Formula  Space group  Case  Theory  Remark  Result  lab value
TiCo3CuAl  Amm2  -  MACE-MPA-0 (machine-learned potential)  without LO-TO splitting  top optical phonon 340 cm⁻¹  -
SrCaNI  R3m  -  PBEsol  -  lowest optical phonon at the zone centre (negative if imaginary) 70.76 cm⁻¹  -
W5RuNi2  P-4m2  -  HSE06  -  computed band gap 0.00 eV  -
CdTeO4  Pmn21  -  MACE-MPA-0 (machine-learned potential)  -  energy of formation -1.07 eV per atom  -
PdAu5Cu4  Cmmm  -  r²SCAN  -  computed band gap 0.00 eV  -
C6F4I2  P21/c  +2% biaxial strain parallel to (001)  PET-MAD-S 1.6+D3(BJ) (machine-learned potential)  -  energy relative to the unstrained cell 0.305 meV/atom; mean in-plane stress, positive in tension 0.071 GPa  -
ZnMn2TiO6  R3  +0.75% biaxial strain parallel to (0001)  PET-OMat-S (machine-learned potential)  -  volume 10.9 Å³ per atom  -
Ti6ZnSn  P4/mmm  uniaxial strain ε = -3% along [001]  PBEsol  -  density of states within about 0.4 eV of the Fermi level 1.294 states/eV per atom; energy relative to the unstrained cell 3.039 meV/atom; uniaxial stress, positive in tension -1.677 GPa  -
MgZnGa2Al2O8  Imm2  -0.5% biaxial strain parallel to (001)  HSE06  -  lattice constant a 5.738 Å; lattice constant b 5.818 Å; lattice constant c 8.281 Å; density 4.938 g/cm³; mean distance to the nearest neighbour 1.933 Å; shortest distance from Mg to its first shell of neighbours 1.948 Å  -
MgLa2NiIn  P4/mmm  +4.5% [110]/[001] shear strain  PBEsol  -  computed band gap 0.00 eV  -
PbHg2Te3  P-3m1  -  SevenNet-l3i5 (machine-learned potential)  -  volume 31.1 Å³ per atom  -
beta-berlinite (AlPO4)  -  +1% biaxial strain parallel to (0001)  r²SCAN  -  volume 14.3 Å³ per atom  unstrained AlPO4 (P3221): volume 12.88 Å³/atom (298 K, diffraction)
UGa  Cmmm  optimized from a Cmmm geometry  LDA  -  energy of formation 0.11 eV per atom  -
SO2  P21  pressure: 1.5 GPa  HSE06+D3  -  computed smallest direct gap 4.642 eV  -
Ni2Co5Cu  Cmmm  -  MS-B86bl  doubtful: it includes the strain energy of another functional's geometry  energy of formation 0.03 eV per atom  -
ZnIn2GeO6  R3  -  PBEsol  -  bulk modulus 149 GPa  -
C7H8Te  P21  -  N12  -  hole mass (harmonic mean over directions) 2.470 m_e  -
Ga4AsSb3  I-42m  -  vdW-DF-C09  -  energy of formation -0.16 eV per atom  -
Ba4PdCuZn2  P-6m2  -  r²SCAN+D3(BJ)  -  computed band gap 0.00 eV  -
tetragonal CHN  I4mm  -  HSE06+D3  -  lattice constant a 4.424 Å; lattice constant c 4.251 Å; density 1.079 g/cm³; mean distance to the nearest neighbour 1.105 Å; shortest distance from H to its first shell of neighbours 1.083 Å; longest distance from H to its first shell of neighbours 1.083 Å  a = 4.63, c = 4.34 Å (phase I (tetragonal, high-temperature), diffraction)
orthorhombic LaInO3  -  +1.2% biaxial strain parallel to (001)  PBEsol  -  mean electron mass 0.47 electron masses  -
KScNb2O6  I-42m  -  PBEsol  -  density of states within about 0.2 eV of the Fermi level 0.598 states/eV per atom  -
CdInAsS  R3m  -  PBEsol  -  elastic constant C44 18.97 GPa; Poisson's ratio (Hill average) 0.329; longitudinal speed of sound in a polycrystal 4.088 km/s; transverse speed of sound in a polycrystal 2.065 km/s; elastic Debye temperature 230.9 K  -
Sr2Ni4Mg3Zn3  P2/m  -  r²SCAN  -  energy of formation -0.12 eV per atom  -
P2S2Se  R-3m  -  HSEsol  -  mean electron mass 0.15 electron masses  -
CrZn3Se4  P-43m  NSP calculation  r²SCAN  doubtful: so small a gap may close between the k-points  computed band gap 0.10 eV  -
Ti2PtS6  P-3m1  -  r²SCAN+D3(BJ)  -  shear modulus (Hill average) 31.50 GPa; Young's modulus (Hill average) 76.97 GPa; elastic constant C11 164.9 GPa; elastic constant C12 41.14 GPa; elastic constant C13 15.89 GPa  -
stillwellite-type CaBPO5  -  -  TASK  -  computed band gap 8.02 eV  -
TiW2Mo4Al  R3m  ordered, space group R3m, 75% unlike pairs  PBEsol  -  volume 15.2 Å³ per atom  -
Ti2Ag  I4/mmm  uniaxial strain ε = +0.75% along [100]  r²SCAN  -  density of states within about 0.2 eV of the Fermi level 0.555 states/eV per atom; mean Fermi velocity 3.821 10⁵ m/s; energy relative to the unstrained cell 0.206 meV/atom; uniaxial stress, positive in tension 0.894 GPa  -
MgCd2HgTe4  P3m1  -  TM  -  mean electron mass 0.07 electron masses  -
Au5Ag4Sb  P3m1  pressure: 4 GPa  optB88-vdW  -  density of states within about 0.2 eV of the Fermi level 0.260 states/eV per atom  -